First-principles data

Al4PAs3 (Pmm2) (-4.5% uniaxial strain along [001], other dimensions held) was studied in SOGGA11-X, where its calculated direct gap Eg,dir equals 3.503 eV.

monoclinic AlGaIn2P4 (Cm, No. 8) (-2.4% biaxial strain in the (100) plane) was studied in GFN1-xTB (tight binding), where its E_strain equals 12.21 meV/atom and its half-trace of the in-plane stress tensor (compression negative) equals -3.514 GPa.

Within PBEsol, monoclinic CdZn2HgSSe3 (Cm, No. 8) (+1.5% biaxial strain in the (001) plane, other dimensions held) is found to have a lowest zone-center optical phonon frequency (negative if imaginary) of 29.11 cm^-1.

Within r2SCAN, KInAg2F4 (Pm) is found to have a formation enthalpy of -1.87 eV/atom.

trigonal PtNb2S4Se2 (P3m1, No. 156) was studied in HSE06+D3(BJ), where its calculated electronic band gap equals 0.00 eV.

tetragonal SrBa4O5 (I4/m, No. 87) was studied in PBEsol, where its ΘD (elastic) equals 315.9 K.

Within HSE06, rhombohedral Al2CuNiPt2 (R3m, No. 160) is found to have a formation enthalpy of -0.45 eV/atom.

Within rVV10, trigonal Sr2TeBrCl (P3m1, No. 156) is found to have a Γ-point frequency of the computational cell's topmost phonon branch of 173.2 cm^-1 and an excess enthalpy over a mechanical mixture of P-3m1 Sr2TeBr2 and P-3m1 Sr2TeCl2 of 6.179 meV/atom.

Within HSE06, rhombohedral KBrCl2 (R-3m, No. 166) is found to have a lowest zone-center optical phonon frequency (negative if imaginary) of 35.21 cm^-1.

Within AM05, trigonal Al2BP3 (P3m1, No. 156) (at 6 GPa) is found to have a cell volume per atom of 16.7 Å³/atom.

orthorhombic IrNbW2 (Ama2, No. 40) was studied in PBEsol, where its compression modulus equals 300 GPa.

Within PET-MAD-S 1.6 (machine-learned potential), rhombohedral GaN (R3m, No. 160) (-0.8% biaxial strain in the (0001) plane) is found to have a cell volume per atom of 11.2 Å³/atom. Experiment gives unstrained GaN (P63mc) a volume of 11.52 Å³/atom (diffraction).

monoclinic BiInTe2 (C2/m, No. 12) was studied in r2SCAN, where its formation enthalpy equals -0.25 eV/atom.

Within LDA, monoclinic Co10NbTa (C2/m, No. 12) is found to have a total magnetic moment per atom of 0.74 μ_B/atom.

Within r2SCAN, rhombohedral MgCN2 (R-3m, No. 166) (-2.4% uniaxial strain along [11-20]) is found to have a calculated direct gap Eg,dir of 5.269 eV.

Within GFN1-xTB (tight binding), tetragonal Ga4PAs2Sb (I-4, No. 82) is found to have a G_Hill of 29.22 GPa, a Young's modulus E in the Hill approximation of 75.35 GPa, an elastic stiffness coefficient c11 of 86.91 GPa, an elastic stiffness coefficient c12 of 46.09 GPa, an elastic stiffness coefficient c13 of 46.03 GPa and an elastic stiffness coefficient c33 of 85.94 GPa.